Compound	Space group	Case	Theory	Remark	Result	measured
orthorhombic SiS₂ (silicon disulfide)	Pna2₁, No. 33	+1.5% biaxial strain in the (001) plane	DFT (PBEsol)	without LO-TO splitting	highest phonon wavenumber at q = 0 (without LO–TO splitting) 559 1/cm	unstrained SiS2 (bulk chain structure of edge-sharing tetrahedra, Ibam): highest zone-centre phonon = 630 cm⁻¹ (Raman)
Hf2BC	Amm2	-	PET-MAD-S 1.6 (machine-learned potential)	-	incompressibility 207 GPa	-
monoclinic I1 Pt1 Sr2	P2₁/m, No. 11	-	OFR2	-	electronic density of states near the Fermi level (within about 0.4 eV) 0.409 states/eV per atom	-
monoclinic Hf1 O5 Y2	C2/c, No. 15	-	DFT (r2SCAN)	-	ρ 6.418 g/cc; mean NN distance 2.108 Å; lattice constant a 11.78 Å; b 5.483 Å; c 7.630 Å; lattice angle β of the conventional cell 113.6 degrees	-